HSE06 gives Ag2FeI4 (space group I-42m) a computed bandgap of 2.86 eV.
GW (G0W0 from r2SCAN) predicts that AlWO4 (space group C2/m) has a computed bandgap of 2.69 eV.
r²SCAN gives Cu2Zn4Al (space group Cmmm) a computed bandgap of 0.00 eV.
HSE06 predicts that PdPt3In2Te6 (space group P-3m1) has a computed bandgap of 0.00 eV.
HSE06 predicts that CdMnBr4 (space group R-3m) has a computed bandgap of 3.91 eV.
HSE06 gives InSbSeS2 (space group P2_1/m) a computed bandgap of 1.72 eV.
HSE06 predicts that ZnGaAsS (space group R3m) has a computed bandgap of 1.92 eV.
r2SCAN+rVV10 gives C10H4N4S4 (space group P2_1/c) a computed bandgap of 1.67 eV. Measurements on it find an optical gap of 2.61 eV (powder, diffuse reflectance).
HSE06 predicts that YbB2O4 (space group Pbcn) has a computed bandgap of 2.12 eV.
r²SCAN predicts that Pr3Rh4Pb13 (space group Pm-3n) (remark: 4f levels left out) has a computed bandgap of 0.00 eV.
HSE06 predicts that 3R-MoSe2 (space group R3m) has a computed bandgap of 1.41 eV. Experimentally, MoSe2 (R3m) has an optical gap of 1.54 eV (nanostructure, 1 layer, photoluminescence).
HSE06 gives TlCoMnS3 (space group P2_1/m) a computed bandgap of 0.77 eV.
HSE06 predicts that Lu2MgS4 thiospinel has a computed bandgap of 2.88 eV.
HSE06 predicts that ZnFe(CO3)2 (space group P-1) has a computed bandgap of 3.96 eV.
HSE06 gives CsCuPuS3 (space group Cmcm) a computed bandgap of 1.24 eV.
HSE06 predicts that C4H8N2O6U (space group C2/c) has a computed bandgap of 3.17 eV.